At the GFN1-xTB (tight binding) level, CuAu-ordered Ga₂PAs (-2% biaxial strain in the (001) plane) shows an average volume per atom of 23 Å3/atom. According to PBEsol, NaNO2 (Imm2) has an average volume per atom of 13 Å3/atom. Experimentally, it has a volume of 13.92 Å³/atom (diffraction). At the r²SCAN+SOC level, TaSbS2 (P-6m2) shows a heat of formation of -0.8 eV/atom. According to PBE, Au1 Ga2 (Fm3̄m, #225) has a near-Fermi-level density of states (DOS, window half-width ≈ 0.2 eV) of 0.326 states/eV per atom, a mean Fermi speed of 11.34 10⁵ m/s, a G_Hill of 15.82 GPa, an E_VRH of 44.02 GPa, an elastic tensor component C11 of 80.67 GPa and an elastic tensor component C12 of 60.77 GPa. According to optB88-vdW, SbPS4 (I-4) has an electron band mass of 0.88 m₀. According to PBEsol, Cu1 Ru1 Ti2 (P4mm, #99) (remark: doubtful: the average over energy may be far from the value at the Fermi level itself, and can even change the other way) has a near-Fermi-level density of states (DOS, window half-width ≈ 0.2 eV) of 0.922 states/eV per atom. At the PET-OMAD-S (machine-learned potential) level, In3GaSb4 (P-43m) shows a G_Hill of 21.17 GPa, an E_VRH of 54.45 GPa, a highest phonon frequency at q = 0 for the cell used in the calculation of 190.8 cm-1, an excess enthalpy over a mechanical mixture of F4̄3m GaSb and F4̄3m InSb of 9.703 meV per atom, a VRH Poisson's ratio of 0.286 and a hardness (Vickers, empirical estimate) of 3.197 GPa. At the PET-OMAD-S (machine-learned potential) level, B1 TiC (remark: without LO-TO splitting) shows a highest Γ-point phonon frequency of 519 cm-1. According to PET-OMAD-S (machine-learned potential), Ni2TlS2 (I4/mmm) has a min. optical phonon freq. at Γ (imag. as negative) of 35.68 cm-1. According to MS2, rutile ZnF₂ (P4₂/mnm, #136) (at 12 GPa) has an average volume per atom of 11 Å3/atom. When ZnF2 (P42/mnm) at ambient pressure is measured, the volume is 11.56 Å³/atom (diffraction). According to LDA, O3-NaScO₂ has an average volume per atom of 11 Å3/atom. As measured, NaScO2 (R-3m) has a volume of 11.77 Å³/atom (diffraction). According to PBE+D3, hcp Mg (P6₃/mmc, #194) (+1.5% biaxial strain in the (0001) plane, other dimensions held) (remark: without LO-TO splitting) has a highest Γ-point phonon frequency of 255 cm-1. Experimentally, unstrained Mg (hcp, P63/mmc) has a highest zone-centre phonon of 7.23 THz (290 K, Γ3+ mode, from force-constant fit to measured phonon data).